DFT results

DFT-r2SCAN gives an Au_Cu center in a sheet of Cu2CrS4 (1 out of 8) a theoretical widest gap near the Fermi level of 0.326 eV and a theoretical gap between filled and empty levels of 0.326 eV.

DFT-r2SCAN predicts that a V_Ga^0 center in InGaAl4Sb6 [Pm] (48 atoms per supercell) has a theoretical widest gap near the Fermi level of 0.880 eV and a theoretical gap between filled and empty levels of 0.000 eV.

r2SCAN+rVV10 predicts that a Nb_Sn center in SrSnTeO6 [P312] (1 out of 6) has a theoretical widest gap near the Fermi level of 3.074 eV and a theoretical gap between filled and empty levels of 0.081 eV.

DFT-HSE06 gives a Cl_Se center in a sheet of stannic selenide (SnSe2) (1 out of 24) a theoretical widest gap near the Fermi level of 1.394 eV and a theoretical gap between filled and empty levels of 0.000 eV.

DFT-HSE06 gives a Mo_Ti center in ilmenite-type nickel titanium oxide (with 25% molybdenum) (remark: not the ground state; doubtful) a theoretical widest gap near the Fermi level of 1.520 eV, a theoretical gap between filled and empty levels of 1.520 eV, a net spin moment of the cell of 6 μB and a largest spin moment on one atom of 1.708 μB.

DFT-r2SCAN predicts that a V_P^0 center (site 1 of 6) in In2GaP3 [Cm] (36 atoms per supercell) has a theoretical widest gap near the Fermi level of 0.462 eV and a theoretical gap between filled and empty levels of 0.000 eV.

DFT-HSE06 gives Ba6HfO8 [Fm-3m] a theoretical widest gap near the Fermi level of 3.797 eV and a theoretical gap between filled and empty levels of 3.797 eV.

DFT (LDA) predicts that an atomically thin sheet of CdZn2Se3 has a theoretical widest gap near the Fermi level of 1.903 eV and a theoretical gap between filled and empty levels of 1.903 eV.

PBE0 gives Sn4GeSSe9 [P1] a theoretical widest gap near the Fermi level of 1.315 eV and a theoretical gap between filled and empty levels of 1.315 eV.

DFT-HSE06 gives Ga substituting for Mg in MgHgSe2 [Pna21] (1 in 8) a theoretical widest gap near the Fermi level of 1.449 eV and a theoretical gap between filled and empty levels of 0.000 eV.

DFT-HSE06 gives a neutral O vacancy (next to 3 Sc and 1 Zn) in MgSc4ZnO8 [R3m] (28-atom cell) a theoretical widest gap near the Fermi level of 2.723 eV and a theoretical gap between filled and empty levels of 2.723 eV.

DFT-PBEsol gives an In_Mg center in Ba2MgBi2 [C2/c] (1 out of 6) a theoretical widest gap near the Fermi level of 0.302 eV and a theoretical gap between filled and empty levels of 0.000 eV.

rMGGAC gives Zn substituting for Au in a sheet of Au2BrI (25% Zn) a theoretical widest gap near the Fermi level of 0.686 eV and a theoretical gap between filled and empty levels of 0.000 eV.

SCAN0 predicts that Bi substituting for Cu in CuAu-ordered CuInS2 [P-4m2] (1 in 8) has a theoretical widest gap near the Fermi level of 1.535 eV and a theoretical gap between filled and empty levels of 1.535 eV. Experimentally, undoped CuInS2 (chalcopyrite, I-42d) has a band gap of 1.6 eV (single crystal, optical absorption).

sX-LDA predicts that a neutral Te vacancy (7-fold site) in Cs2BaSn2Te4 [C2/m] (27-atom cell) has a theoretical widest gap near the Fermi level of 0.867 eV and a theoretical gap between filled and empty levels of 0.867 eV.

r2SCAN+SOC predicts that a Na_Ga center (site 2 of 2) in hexagonal digallium trisulfide (1 out of 12) has a theoretical widest gap near the Fermi level of 2.166 eV and a theoretical gap between filled and empty levels of 2.166 eV. Measurements on undoped Ga2S3 (monoclinic, Cc) find a band gap of 3.05 eV (single crystal, 300 K, thermoreflectance).